Within r2SCAN+SOC, tetragonal CrSi2 (P4/mmm, #123) (remark: not the ground state) is found to have a net spin moment of 0.61 Bohr magnetons per atom.
orthorhombic MnCoNi4 (Pmm2, #25) (at 20 GPa) was studied in HSE06, where its net spin moment equals 1.47 Bohr magnetons per atom.
trigonal Ir2Ni (P-3m1, #164) (+2% uniaxial strain along [11-20]) was studied in HSE06, where its net spin moment equals 0.32 Bohr magnetons per atom.
tetragonal Fe2Pd3Zn (P4/mmm, #123) was studied in HSEsol, where its net spin moment equals 1.23 Bohr magnetons per atom.
Within HSE06, B20 MnGe is found to have a net spin moment of 1.89 Bohr magnetons per atom. Experiment gives it a saturation moment per atom of 1 μB (cubic B20 (FeSi type), ceramic, high-field magnetisation).
Within LDA, tetragonal MgCo2Al3 (P4/mmm, #123) (on the lattice of MgRu2Al3) is found to have a net spin moment of 0.11 Bohr magnetons per atom.
K2V2Br5Cl (Amm2) was studied in vdW-DF2 (remark: not the ground state), where its net spin moment equals 0.60 Bohr magnetons per atom.
Within vdW-DF-cx, hexagonal VPdSi (P63/mmc, #194) is found to have a net spin moment of 0.12 Bohr magnetons per atom.
orthorhombic FeB (Cmcm, #63) was studied in HSE12s, where its net spin moment equals 1.52 Bohr magnetons per atom. As measured, FeB (beta-FeB type, Pnma) has a saturation moment per atom of 0.55 μB (4 K, magnetometry).
trigonal SrCuO6I (P312, #149) (+1.5% uniaxial strain along [1-100], other dimensions held) was studied in r2SCAN+D4, where its net spin moment equals 0.22 Bohr magnetons per atom.
Within GGA-PBEsol, tetragonal PtMn (P4/mmm, #123) (+1.5% biaxial strain in the (110) plane) is found to have a net spin moment of 0.00 Bohr magnetons per atom.
Within SCAN+rVV10, orthorhombic FeO (Cmc21, #36) (on the lattice of CoO) is found to have a net spin moment of 0.00 Bohr magnetons per atom.
orthorhombic MnNiO2 (Cmmm, #65) (on the lattice of MgNiO2) was studied in N12, where its net spin moment equals 1.06 Bohr magnetons per atom.
Within LDA, tetragonal LuCoPO (P4/nmm, #129) (-0.75% biaxial strain in the (001) plane) is found to have a net spin moment of 0.10 Bohr magnetons per atom.
Within r²SCAN, orthorhombic VFeIrPt (Pmmm, #47) (remark: doubtful) is found to have a net spin moment of 0.43 Bohr magnetons per atom.
Within GGA-PBEsol, tetragonal MnPt5Fe2 (I4/mmm, #139) (remark: not the ground state) is found to have a net spin moment of 1.43 Bohr magnetons per atom.
cubic FeGa (Pm-3m, #221) was studied in mTASK, where its net spin moment equals 1.25 Bohr magnetons per atom.
cubic Fe3PdN (Pm-3m, #221) was studied in r²SCAN, where its net spin moment equals 1.76 Bohr magnetons per atom.
tetragonal FeRh3Al2 (P4/mmm, #123) (-3% uniaxial strain along [100]) was studied in HISS, where its net spin moment equals 0.71 Bohr magnetons per atom.
Sr2ScRuO6 (Fm-3m) (on the lattice of Ba2ScRuO6) was studied in HSE06, where its net spin moment equals 0.30 Bohr magnetons per atom.
Sc2MnIr2Sn (P-3m1) was studied in v2-sregTM, where its net spin moment equals 0.66 Bohr magnetons per atom.
monoclinic PtCo4Pd (P2/m, #10) (on the lattice of MnCo4Pd) was studied in N12, where its net spin moment equals 1.17 Bohr magnetons per atom.
rhombohedral Ba2Co2Zn (R-3m, #166) was studied in GGA-PBEsol, where its net spin moment equals 0.28 Bohr magnetons per atom.
LaTi2SnC (P4/mmm) was studied in r2SCAN+SOC, where its net spin moment equals 0.51 Bohr magnetons per atom.
tetragonal MgTiPt2 (P4/mmm, #123) was studied in r2SCAN+SOC, where its net spin moment equals 0.15 Bohr magnetons per atom.
orthorhombic TiV (Cmmm, #65) (on the lattice of TiNb) was studied in r²SCAN, where its net spin moment equals 1.47 Bohr magnetons per atom.
tetragonal LaPdMnGe2 (I-4m2, #119) (at 10 GPa) was studied in GGA-PBEsol, where its net spin moment equals 0.69 Bohr magnetons per atom.
Within r2SCAN+D3(BJ)-ATM, rhombohedral TiAlO3 (R-3, #148) (+1% biaxial strain in the (0001) plane, other dimensions held) is found to have a net spin moment of 0.20 Bohr magnetons per atom.
hexagonal MnPd5 (P-62m, #189) was studied in PBEsol+SOC (remark: not the ground state), where its net spin moment equals 0.84 Bohr magnetons per atom.
Within SCAN, NiZnAl (P42/mmc) (on the lattice of NiZnGa) is found to have a net spin moment of 0.00 Bohr magnetons per atom.
Within GGA-PBEsol, trigonal Fe2Al3 (P-3m1, #164) (on the lattice of Fe2Ga3) is found to have a net spin moment of 0.67 Bohr magnetons per atom.
rhombohedral CoFeO3 (R3c, #161) was studied in GGA-PBEsol, where its net spin moment equals 0.00 Bohr magnetons per atom.